Calculated properties

Q: What does PBEsol give for Hf2TiSiC4 [P3m1]?
A: The c13 is 132.3 GPa, the c33 is 238.9 GPa, the c44 is 32.37 GPa, the Poisson's ratio (Hill) is 0.374, the longitudinal wave velocity of the polycrystalline aggregate is 5.584 km/s and the transverse wave speed c_T in a polycrystalline solid is 2.504 km/s.

Task: estimate the rVV10 result for TaBrCl [P3m1].
Answer: c13 13.48 GPa, c33 45.17 GPa, c44 3.57 GPa and Poisson's ratio (Hill) 0.401

Q: What does PBEsol give for Mg3Zn4O7 [R3m]?
A: The c13 is 85.44 GPa, the c33 is 224.2 GPa, the c44 is 35.86 GPa, the Poisson's ratio (Hill) is 0.357, the longitudinal wave velocity of the polycrystalline aggregate is 6.504 km/s and the transverse wave speed c_T in a polycrystalline solid is 3.068 km/s.

Q: What does r2SCAN give for GaAl4P5 [I-4m2]?
A: The c13 is 66.37 GPa, the c33 is 137.8 GPa, the c44 is 68.41 GPa, the Poisson's ratio (Hill) is 0.255, the Vickers hardness predicted by an empirical model is 8.030 GPa and the longitudinal wave velocity of the polycrystalline aggregate is 7.731 km/s.

Task: estimate the SOGGA11 result for CsIrTe2 [P63/mmc].
Answer: c13 14.27 GPa, c33 41.55 GPa, c44 12.88 GPa, Poisson's ratio (Hill) 0.251, longitudinal wave velocity of the polycrystalline aggregate 2.902 km/s and transverse wave speed c_T in a polycrystalline solid 1.672 km/s

Task: estimate the PBEsol result for CaLa2Mg [P4mm].
Answer: c13 20.91 GPa, c33 33.56 GPa, c44 25.08 GPa, unscreened plasma energy averaged over polarisation directions 3.552 eV, in-plane Drude plasma frequency 3.827 eV and c-axis Drude plasma frequency 2.926 eV

Q: What does HISS give for VRuNi2 [P4/mmm]?
A: The c13 is 190.0 GPa, the c33 is 433.7 GPa, the c44 is 151.4 GPa, the Poisson's ratio (Hill) is 0.306, the longitudinal wave velocity of the polycrystalline aggregate is 6.727 km/s and the transverse wave speed c_T in a polycrystalline solid is 3.555 km/s.

Q: What does rVV10 give for Li2HfBr6 [P-31m]?
A: The c13 is 6.50 GPa, the c33 is 28.69 GPa, the c44 is 5.44 GPa and the Poisson's ratio (Hill) is 0.270.

Q: What does PBEsol give for Li2CaOS [P4/mmm]?
A: The c13 is 27.94 GPa, the c33 is 146.0 GPa, the c44 is 44.11 GPa, the Poisson's ratio (Hill) is 0.206, the longitudinal wave velocity of the polycrystalline aggregate is 7.610 km/s and the transverse wave speed c_T in a polycrystalline solid is 4.631 km/s.

Task: estimate the PBEsol result for Mn3Al2Sn [P-3m1].
Answer: c13 99.88 GPa, c33 291.0 GPa, c44 40.43 GPa, maximum local spin moment 1.573 μB, Poisson's ratio (Hill) 0.396 and longitudinal wave velocity of the polycrystalline aggregate 5.522 km/s

Task: estimate the PBEsol result for InB4PSb4 [I-4].
Answer: c13 57.14 GPa, c33 173.5 GPa, c44 81.23 GPa, Poisson's ratio (Hill) 0.208, Vickers hardness predicted by an empirical model 10.35 GPa and longitudinal wave velocity of the polycrystalline aggregate 5.561 km/s

Q: What does HSE06 give for PdAu2In [P4/mmm]?
A: The c13 is 123.3 GPa, the c33 is 155.8 GPa, the c44 is 32.64 GPa, the Poisson's ratio (Hill) is 0.414, the longitudinal wave velocity of the polycrystalline aggregate is 3.419 km/s and the transverse wave speed c_T in a polycrystalline solid is 1.313 km/s.

Task: estimate the PBEsol result for YSi2NbO8 [I-4m2].
Answer: c13 134.1 GPa, c33 469.2 GPa, c44 89.66 GPa, Poisson's ratio (Hill) 0.303, longitudinal wave velocity of the polycrystalline aggregate 8.504 km/s and transverse wave speed c_T in a polycrystalline solid 4.524 km/s

Task: estimate the LDA result for tristrontium diarsenide (Sr3As2) [P-3m1].
Answer: c13 31.00 GPa, c33 43.65 GPa, c44 29.36 GPa, Poisson's ratio (Hill) 0.292, longitudinal wave velocity of the polycrystalline aggregate 3.872 km/s and transverse wave speed c_T in a polycrystalline solid 2.098 km/s

Q: What does PBEsol give for HfRhPtIn [I-4m2]?
A: The c13 is 168.6 GPa, the c33 is 287.7 GPa, the c44 is 83.21 GPa, the unscreened plasma energy averaged over polarisation directions is 2.177 eV, the c-axis Drude plasma frequency is 2.742 eV and the product of resistivity and electron mean free path, averaged over directions is 48.67 10⁻¹⁶ Ω m².

Q: What does PBEsol give for TaIr2Ni [P4/mmm]?
A: The c13 is 243.4 GPa, the c33 is 463.8 GPa, the c44 is 189.6 GPa, the Poisson's ratio (Hill) is 0.283, the longitudinal wave velocity of the polycrystalline aggregate is 5.301 km/s and the transverse wave speed c_T in a polycrystalline solid is 2.917 km/s.

Task: estimate the PBEsol result for Mg2AuIn [P4/mmm].
Answer: c13 64.65 GPa, c33 74.50 GPa, c44 32.20 GPa, unscreened plasma energy averaged over polarisation directions 8.786 eV, in-plane Drude plasma frequency 8.575 eV and c-axis Drude plasma frequency 9.195 eV

Task: estimate the LDA result for RbScTe2 [P-3m1].
Answer: c13 20.41 GPa, c33 70.62 GPa, c44 20.43 GPa, Poisson's ratio (Hill) 0.260, longitudinal wave velocity of the polycrystalline aggregate 3.514 km/s and transverse wave speed c_T in a polycrystalline solid 2.002 km/s

Q: What does HSE06 give for LaNiCuGa [R3m]?
A: The c13 is 49.20 GPa, the c33 is 107.4 GPa, the c44 is 26.65 GPa, the Poisson's ratio (Hill) is 0.320, the longitudinal wave velocity of the polycrystalline aggregate is 4.168 km/s and the transverse wave speed c_T in a polycrystalline solid is 2.143 km/s.

Q: What does HSE06 give for Mg2CdZnS4 [I-42m]?
A: The c13 is 53.76 GPa, the c33 is 78.03 GPa, the c44 is 33.07 GPa, the Poisson's ratio (Hill) is 0.337, the longitudinal wave velocity of the polycrystalline aggregate is 5.358 km/s and the transverse wave speed c_T in a polycrystalline solid is 2.656 km/s.

Q: What does PBEsol give for ZnLaPtAu [R3m]?
A: The c13 is 75.18 GPa, the c33 is 122.4 GPa, the c44 is 33.75 GPa, the unscreened plasma energy averaged over polarisation directions is 4.960 eV, the in-plane Drude plasma frequency is 5.462 eV and the c-axis Drude plasma frequency is 3.760 eV.

Q: What does PBEsol give for VCr3B8 [P6/mmm]?
A: The c13 is 177.1 GPa, the c33 is 302.8 GPa, the c44 is 193.9 GPa, the highest Γ-point phonon frequency of the simulation cell is 954.8 cm-1, the maximum local spin moment is 0.741 μB and the mixing enthalpy with respect to P6/mmm VB2 and P6/mmm CrB2 is -1.710 meV atom⁻¹.

Q: What does GAM give for magnesium scandium selenide (MgSc2Se4) [I-42m]?
A: The c13 is 18.24 GPa, the c33 is 32.10 GPa, the c44 is 12.32 GPa and the Poisson's ratio (Hill) is 0.315.

Q: What does PBEsol give for Sc6InN7 [R-3]?
A: The c13 is 100.3 GPa, the c33 is 421.6 GPa, the c44 is 141.5 GPa, the Poisson's ratio (Hill) is 0.211, the longitudinal wave velocity of the polycrystalline aggregate is 8.962 km/s and the transverse wave speed c_T in a polycrystalline solid is 5.423 km/s.

Task: estimate the HSE06 result for NbNi [P4/nmm].
Answer: c13 162.7 GPa, c33 310.5 GPa, c44 98.37 GPa and Poisson's ratio (Hill) 0.339

Task: estimate the PBEsol result for LaHfRh2 [P4/mmm].
Answer: c13 106.0 GPa, c33 207.6 GPa, c44 22.47 GPa, unscreened plasma energy averaged over polarisation directions 4.623 eV, in-plane Drude plasma frequency 4.604 eV and c-axis Drude plasma frequency 4.660 eV

Q: What does PBEsol give for Cd3Zn2STe4 [R3m]?
A: The c13 is 31.16 GPa, the c33 is 84.58 GPa, the c44 is 14.85 GPa, the Poisson's ratio (Hill) is 0.333, the longitudinal wave velocity of the polycrystalline aggregate is 3.532 km/s and the transverse wave speed c_T in a polycrystalline solid is 1.767 km/s.

Q: What does PBEsol give for Na6OSe2 [P-3m1]?
A: The c13 is 20.54 GPa, the c33 is 51.55 GPa, the c44 is 22.05 GPa, the Poisson's ratio (Hill) is 0.236, the longitudinal wave velocity of the polycrystalline aggregate is 4.436 km/s and the transverse wave speed c_T in a polycrystalline solid is 2.608 km/s.

Task: estimate the PBEsol result for Hf2Ga [I4/mmm].
Answer: c13 112.3 GPa, c33 142.2 GPa, c44 107.2 GPa, unscreened plasma energy averaged over polarisation directions 4.319 eV, in-plane Drude plasma frequency 4.922 eV and c-axis Drude plasma frequency 2.741 eV

Task: estimate the HSE06 result for Mn2PtPd [P4/mmm] (remark: not the ground state).
Answer: c13 125.5 GPa, c33 151.0 GPa, c44 88.33 GPa, maximum local spin moment 4.398 μB, Poisson's ratio (Hill) 0.330 and longitudinal wave velocity of the polycrystalline aggregate 4.326 km/s
In the lab, it shows an ordered moment of 4.093 μB (L1_0 (CuAu-I type), Pt/Pd disordered, for Mn, 296 K, neutron powder diffraction).

Q: What does r2SCAN+D3(BJ) give for La2GaAl [R3m]?
A: The c13 is 26.28 GPa, the c33 is 44.45 GPa, the c44 is 15.37 GPa, the Poisson's ratio (Hill) is 0.287, the longitudinal wave velocity of the polycrystalline aggregate is 3.018 km/s and the transverse wave speed c_T in a polycrystalline solid is 1.650 km/s.

Q: What does PBEsol give for ScZr2Si [I-4m2]?
A: The c13 is 67.32 GPa, the c33 is 142.4 GPa, the c44 is 57.40 GPa, the unscreened plasma energy averaged over polarisation directions is 3.379 eV, the in-plane Drude plasma frequency is 3.686 eV and the c-axis Drude plasma frequency is 2.661 eV.